First-principles data

WGeSi, (110) slab, ~12 Å thick, outermost Ge replaced by Pt by PBE -> electronic density of states near the Fermi level (within about 0.2 eV) 0.547 states/eV per atom
face-centered cubic Ni by revPBE -> electronic density of states near the Fermi level (within about 0.2 eV) 1.607 states/eV per atom, average electron speed at the Fermi level 2.956 10⁵ m/s, spin polarization near the Fermi level -79.59 %, largest atomic spin magnetic moment 0.689 μB; vs lab value: ordered moment = 0.62 μB (for Ni, neutron scattering)
Hg2SSe in P3m1, Br substituting for Se, 1 in 9 by r²SCAN -> cell parameter a 4.309 angstrom, unit-cell parameter c 7.052 angstrom, mean dopant-site bond length (CN = 4) 2.995 angstrom, ΔV_atom/V_atom 1.486 %
Fe₄Co(100) slab in C2/m, No. 12, d_slab = 10.4 Å by PBE (remark: doubtful) -> electronic density of states near the Fermi level (within about 0.2 eV) 1.916 states/eV per atom
MnPSe3 in C2/m, sheet, 1 layer by rVV10 (remark: not the ground state) -> electronic density of states near the Fermi level (within about 0.2 eV) 0.247 states/eV per atom, spin polarization near the Fermi level 26.41 %, largest atomic spin magnetic moment 4.258 μB
ordered Ga₀.₅Al₀.₅As(11-20) slab in P3m1, No. 156, d_slab = 4.0 Å by r²SCAN+D4 -> conduction band minimum below the vacuum level 3.65 eV
TiCo₆Si₅Ge in P-6m2, No. 187 by LDA (VWN) -> electronic density of states near the Fermi level (within about 0.4 eV) 0.676 states/eV per atom
In2GaSb2As in Cm, Al substituting for Ga, 1 in 6 by LDA (remark: doubtful: it includes the strain energy of another functional's geometry) -> substitution energy E_sub -0.18 eV
VW₂N₃(010) slab in Amm2, No. 38, d_slab = 4.3 Å by PBE -> average nearest-neighbor distance ⟨dNN⟩ 2.057 angstrom, distance between the top and bottom atomic planes of the slab 2.731 angstrom, minimum interatomic distance 1.985 angstrom
BaSi in Cmcm, (001) surface, 10.4 Å film by PBE -> electronic density of states near the Fermi level (within about 0.2 eV) 0.711 states/eV per atom
3R-MoS2 in R3m, sheet, 3 layers by LDA -> energy of cleavage 0.28 J/m2
Ba₄Ge₂Se₄TeS₃ in Pm, No. 6 by r²SCAN -> mass per unit volume 4.694 g/cm^3, average nearest-neighbor distance ⟨dNN⟩ 2.557 angstrom, cell parameter a 6.988 angstrom, cell length b 7.158 angstrom, unit-cell parameter c 9.178 angstrom, conventional unit cell angle β 108.0 degrees
GeSnC2 in R3m by PBE -> cell volume per atom 14.8 Å³ per atom
BN in P-6m2, No. 187 by r²SCAN (remark: doubtful: it includes the strain energy of another functional's geometry) -> ΔHf -1.42 eV/atom; vs lab value: BN (phase not stated): formation enthalpy = -254.4 kJ/mol, or -1.318 eV/atom (298 K)
TiAl(001) slab in C2/m, No. 12, d_slab = 4.3 Å by LDA -> work function Φ 4.02 eV
Zn2STe in R3m, (11-20) surface, 8.1 Å film by SevenNet-0 (machine-learned potential) -> surface energy γ 0.16 J/m2
HfZrGe₂O₈ in Pm, No. 6 by HSEsol -> computed band gap Eg 5.49 eV
ordered PdSe₁.₇₅S₀.₂₅ in R3, No. 146 by PBE -> electronic density of states near the Fermi level (within about 0.4 eV) 0.566 states/eV per atom
alpha-cristobalite SiO₂(001) slab in P4₃2₁2, No. 96, d_slab = 8.8 Å by PET-MAD-S 1.6 (machine-learned potential) -> surface energy γ 2.18 J/m2; vs lab value: SiO2 (amorphous): mean surface energy = 0.26 J/m² (296 K, total surface energy, anhydrous, heat of solution)
NbCrAlC in P63mc, Ge substituting for C, 1 in 8 by LDA -> cell parameter a 3.023 angstrom, unit-cell parameter c 12.96 angstrom, mean dopant-site bond length (CN = 6) 2.389 angstrom, ΔV_atom/V_atom 3.871 %
beta-InGaO₃(100) slab, d_slab = 19.0 Å by PBE -> IP 6.64 eV
In4Al2N4AsP in Cm by PBEsol -> ΔHf -0.23 eV/atom
ZrTaAlC in P-3m1, No. 164 by PBEsol (remark: doubtful: it includes the strain energy of another functional's geometry) -> ΔHf -0.62 eV/atom
Sn₂GeSeTe₂ in Cm, No. 8 by PW91 -> computed largest Eg near the Fermi energy 0.352 eV, computed E_LUMO − E_HOMO 0.352 eV